HSE06 gives Mn3IrRhSe8 (space group Cm) (at 1 GPa) (remark: not the ground state) a density of states within about 0.4 eV of the Fermi level of 0.171 states/eV per atom, a spin polarisation near the Fermi level of 89.82 % and a largest spin moment on one atom of 4.441 μB. MACE-MPA-0 (machine-learned potential) gives AuAl8 (space group I4/mmm) (-1.5% isotropic strain within the (100) plane) an energy relative to the unstrained cell of 2.037 meV/atom and a mean in-plane stress, positive in tension of -1.286 GPa. rVV10 gives Zr2SSe3 (space group Pmm2) a density of states within about 0.4 eV of the Fermi level of 0.419 states/eV per atom. HSE06 predicts that Cu2InAlSSe3 (space group P1) has an energy of formation of -0.7 eV per atom. r2SCAN gives Li2HgGeS3Se (space group Cc) a mean electron mass of 0.20 electron masses. SCAN gives RaSr2Pb6As6 (space group P-31m) a calculated band gap of 0.4 eV. SevenNet-0 (machine-learned potential) gives CsH3Cu2S2O10 (space group C2/m) a volume of 14 Å³ per atom. PET-OMat-S (machine-learned potential) predicts that NaNi2AlSe4 (space group I-42m) has a shear modulus (Hill average) of 15.85 GPa, a Young's modulus (Hill average) of 43.04 GPa, an elastic constant C11 of 103.6 GPa, an elastic constant C12 of 64.23 GPa, an elastic constant C13 of 39.42 GPa and an elastic constant C33 of 41.45 GPa. PBEsol+SOC predicts that MnCo2Mg3 (space group P4/mmm) has a density of states within about 0.2 eV of the Fermi level of 1.168 states/eV per atom, a largest spin moment on one atom of 3.620 μB and a largest orbital moment on one atom, in size of 0.105 μB. LDA gives B19 VPt a density of states within about 0.2 eV of the Fermi level of 0.939 states/eV per atom and a mean Fermi velocity of 3.275 10⁵ m/s. r2SCAN+SOC gives Nb11W (space group Immm) (at 5 GPa) a density of states within about 0.4 eV of the Fermi level of 1.246 states/eV per atom. When unstrained MnPd (P4/mmm) is measured, the volume is 14.84 Å³/atom (diffraction). r2SCAN predicts that MnPd (space group P4/mmm) (+3% isotropic strain within the (001) plane) (remark: not the ground state; doubtful: it relaxed to a cell whose proportions differ from the given one's by over 8%) has a volume of 15 Å³ per atom. PET-MAD-S 1.6 (machine-learned potential) predicts that NbNiGe (space group Pnma) (+2% biaxial strain parallel to (001), zero out-of-plane strain) has an energy relative to the unstrained cell of 13.76 meV/atom and a mean in-plane stress, positive in tension of 7.498 GPa. PBEsol gives Ni2AuCuIn2 (space group P3m1) a density of 11.23 g/cm³, a mean distance to the nearest neighbour of 2.613 Å, a lattice constant a of 4.328 Å, a lattice constant c of 5.537 Å and a mean distance from the Au site to its 14 nearest neighbours of 2.895 Å. rSCAN gives TiGe (space group P-6m2) (lattice parameters set to SnGe values) a density of states within about 0.2 eV of the Fermi level of 0.994 states/eV per atom, a mean Fermi velocity of 1.695 10⁵ m/s, a spin polarisation near the Fermi level of 16.13 % and a largest spin moment on one atom of 1.023 μB. PET-OMat-S (machine-learned potential) predicts that Sc4Ir3 (space group R-3m) (+0.5% uniaxial strain along [11-20]) has a volume of 19 Å³ per atom. r2SCAN gives Au6ZnGa (space group P-6m2) a density of 16.18 g/cm³, a mean distance to the nearest neighbour of 2.838 Å, a lattice constant a of 5.736 Å, a lattice constant c of 4.742 Å and a mean distance from the Au site to its 12 nearest neighbours of 2.882 Å. r2SCAN predicts that HfSnS4 (space group P-4m2) has an energy of formation of -1.1 eV per atom. LDA predicts that Si5Ge6C (space group P3m1) (ε_[0001] = -1.5%, uniaxial) has a calculated band gap of 0.0 eV. PBEsol predicts that SrN6 (space group P21/m) has a volume of 14 Å³ per atom. BEEF-vdW gives Cd3Be5Te8 (space group R3m) a hole mass (harmonic mean over directions) of 0.382 m_e. HSE06 gives Hf5PbSe8 (space group C2/m) a calculated band gap of 0.0 eV. LMBJ predicts that Li2YScSe4 (space group P2/m) (remark: doubtful) has a mean electron mass of 0.57 electron masses. When PbV2O6 (Pnma) is measured, the band gap is 2.6 eV. PBEsol gives PbV2O6 (space group P-31m) (remark: doubtful: the gap is so narrow that the bands may be crossed or inverted) a calculated smallest direct gap of 0.507 eV.